First-principles data

(010) Ca2MgPd2 surface in Immm, orthorhombic, 11.7 Å thick film by r2SCAN -> mean distance to the nearest neighbour 2.757 Å, distance between the film's outermost nuclei 10.93 Å, shortest distance between two atoms 2.591 Å
(110) ordered Cs0.2K0.8H surface in C2/m, monoclinic, 11.5 Å thick film by r2SCAN -> ionization energy 3.5 eV
Al8P6AsSb in Amm2, orthorhombic, neutral missing Al atom (V_Al) (next to 4 P), 32-atom host supercell, chemical potentials taken from the elemental phases by PBEsol -> defect formation energy 4.9 eV
Y3ScPt4Ag4 in Cm, monoclinic by r2SCAN -> density 10.64 g/cm³, mean distance to the nearest neighbour 2.806 Å, lattice constant a 9.046 Å, lattice constant b 11.12 Å, lattice constant c 5.245 Å, β of the conventional cell 115.6 °
zinc tantalate (ZnTa2O6) in C2/m, monoclinic by PET-OMat-S (machine-learned potential) -> volume 13 Å³/atom; vs observed: ZnTa2O6 (Pbcn): volume = 11.32 Å³/atom (diffraction)
(100) Cs2CuMnCl6 surface in I4/mmm, tetragonal, 7.2 Å thick film by r2SCAN -> electron affinity 5.5 eV
ScNb2Rh9 in P4/mmm, neutral N interstitial, 48-atom cell, from the pure elements by HSE06 (remark: doubtful: it includes the strain energy of another functional's geometry) -> defect formation energy 0.2 eV
(110) LuZn2 surface in Imma, orthorhombic, 3.7 Å thick film by HISS (remark: doubtful: it includes the strain energy of another functional's geometry) -> surface energy 1.5 J/m2
(100) TiIr5 surface in Cmmm, orthorhombic, 7.6 Å thick film by r²SCAN+SOC -> work function 5.0 eV
Pt2ZnGa2 in P-3m1, trigonal, Ag incorporated on the Zn sublattice (Ag_Zn), substitution level 1/6 by optB86b-vdW -> density of states within about 0.4 eV of the Fermi level 0.325 states/eV per atom
Bi2InSbTe6, (010) slab, film thickness ~10 Å, plane indexed on the ordered lattice, Ga replacing the outermost Sb atoms by HISS -> work function 4.4 eV
(100) HfZrTa2Si2 surface in I4mm, tetragonal, 9.5 Å thick film by BEEF-vdW -> density of states within about 0.2 eV of the Fermi level 0.876 states/eV per atom
(110) NbRh2Al surface in P4/mmm, tetragonal, 8.1 Å thick film by r²SCAN+rVV10 (remark: doubtful: it includes the strain energy of another functional's geometry) -> surface energy 2.8 J/m2
InBP2 in P3m1, trigonal by r2SCAN -> density of states within about 0.4 eV of the Fermi level 0.100 states/eV per atom
Ag6SiSO8 in I41/amd, tetragonal, Se incorporated on the Ag sublattice (Se_Ag) (5-fold site), substitution level 1/12 by AM05 (remark: doubtful: it includes the strain energy of another functional's geometry) -> substitution energy 0.4 eV
CaCo2Sn2 in I4/mmm, tetragonal by r2SCAN -> volume 20 Å³/atom
ScNi2P2 in P-3m1, trigonal, Zr incorporated on the Sc sublattice (Zr_Sc), substitution level 1/6 by optPBE-vdW -> density of states within about 0.4 eV of the Fermi level 0.705 states/eV per atom
Si8C5Ge3 in Cm, monoclinic by rev-vdW-DF2 -> density of states within about 0.4 eV of the Fermi level 0.122 states/eV per atom
L12 Ni3Ge, Mo incorporated on the Ge sublattice (Mo_Ge), substitution level 1/8 by PBEsol -> substitution energy 1.3 eV
Ta2WMoN4 in P3m1, neutral Ta vacancy (site 2 of 2), 32-atom cell by LDA -> density of states within about 0.4 eV of the Fermi level 0.237 states/eV per atom
(010) BaSI surface in C2/m, monoclinic, 6.4 Å thick film by r2SCAN -> electron affinity 2.3 eV
La6Bi2AsTe3 in P-1, triclinic, neutral missing La atom (V_La) (next to 1 As, 2 Bi and 3 Te), 36-site supercell by SG4 -> density of states within about 0.4 eV of the Fermi level 0.408 states/eV per atom
ZrTiPd2Cu2Al2 in P-4m2, tetragonal, W incorporated on the Ti sublattice (W_Ti), substitution level 1/4 by HSE06 -> density of states within about 0.4 eV of the Fermi level 0.223 states/eV per atom
YScCTe in P63mc, hexagonal by PET-OMAD-S (machine-learned potential) -> volume 20 Å³/atom